Computed values

ErBiW2O9 (space group Pnma) / PBEsol / average volume per atom 13.5 Å3/atom; vs experiment: volume = 13.79 Å³/atom (293 K, diffraction)
CaGeO3 perovskite (space group Pnma) / vdW-DF3-opt2 / average volume per atom 10.5 Å3/atom; vs experiment: volume = 10.32 Å³/atom (diffraction)
Pd2ZrIn (space group Fm-3m) / PBEsol / average volume per atom 17.4 Å3/atom
NaSb (space group P2_1/c) / PBEsol / average volume per atom 29.1 Å3/atom; vs experiment: volume = 29.80 Å³/atom (diffraction)
trisilver phosphate (space group P-43n) / rev-vdW-DF2 / average volume per atom 13.8 Å3/atom; vs experiment: volume = 13.68 Å³/atom (diffraction)
PrScO3 (space group Pnma) / r2SCAN / average volume per atom 13.2 Å3/atom; vs experiment: volume = 13.01 Å³/atom (298 K, diffraction)
CeVO4 (space group I41/amd) / PBE0 / average volume per atom 14.8 Å3/atom; vs experiment: volume = 14.62 Å³/atom (diffraction)
Sn4As3 (space group R-3m) / BLYP / average volume per atom 29.2 Å3/atom; vs experiment: volume = 24.76 Å³/atom (diffraction)
tungsten(IV) telluride (space group Pmn2_1) / r²SCAN+D3 / average volume per atom 26.1 Å3/atom
hexagonal lanthanum oxysulphide / r²SCAN+D4 / average volume per atom 19.7 Å3/atom; vs experiment: volume = 19.70 Å³/atom (diffraction)
tetragonal TlInTe2 (space group I4/mcm) / r²SCAN+D4 / average volume per atom 33.7 Å3/atom; vs experiment: volume = 32.28 Å³/atom (diffraction)
lithium zinc phosphide (space group F-43m) / r²SCAN0 / average volume per atom 15.5 Å3/atom; vs experiment: volume = 16.08 Å³/atom (diffraction)
PbFeO(BO3) (space group Pnma) / optB88-vdW / average volume per atom 12.4 Å3/atom; vs experiment: volume = 12.43 Å³/atom (diffraction)
tetraindium triselenide (space group Pnnm) / vdW-DF-cx / average volume per atom 27.2 Å3/atom
phase II caesium nitrate / HSEsol / average volume per atom 17.2 Å3/atom; vs experiment: volume = 18.00 Å³/atom (diffraction)
B2 ScAg (space group Pm-3m) / SCAN / average volume per atom 19.5 Å3/atom; vs experiment: volume = 19.86 Å³/atom (diffraction)
Mo5Ge3 (space group P6_3/mcm) / r²SCAN+D4 / average volume per atom 15.1 Å3/atom
cubanite (CuFe2S3) / OFR2 / average volume per atom 17.6 Å3/atom; vs experiment: volume = 18.65 Å³/atom (diffraction)
andradite (Ca3Fe2Si3O12) / rev-vdW-DF2 / average volume per atom 11.1 Å3/atom; vs experiment: volume = 10.95 Å³/atom (200 K, diffraction)
cotunnite (plumbous chloride) (space group Pnma) / vdW-DF2 / average volume per atom 29.0 Å3/atom; vs experiment: volume = 25.91 Å³/atom (diffraction)
NbCo3 (space group P63mc) / r2SCAN / average volume per atom 12.6 Å3/atom
hexagonal Laves phase HfAl2 / revPBE / average volume per atom 17.6 Å3/atom
Li2In2SiSe6 (space group Cc) / HSE06+D3 / average volume per atom 23.7 Å3/atom; vs experiment: volume = 25.07 Å³/atom (296 K, diffraction)
NdScO3 (space group Pnma) / LAK / average volume per atom 13.3 Å3/atom; vs experiment: volume = 12.91 Å³/atom (diffraction)